Calculated properties

Within evGW0, wurtzite-derived ZnSiN2 is found to have a computed electronic band gap of 5.47 eV.

Within HSE06 hybrid DFT, vacancy-ordered double perovskite Cs2WCl6 (Fm-3m) is found to have a computed electronic band gap of 1.42 eV.

MnGa2Se4 (I-42m) was studied in HSE06 hybrid DFT, where its computed electronic band gap equals 1.92 eV. In experiments on MnGa2Se4 (I-4), the band gap is 2.5 eV (single crystal, 298 K, optical absorption edge).

Within HSE06 hybrid DFT, ordered Cd0.8Zn0.2Se (I-4, No. 82) is found to have a computed electronic band gap of 1.62 eV.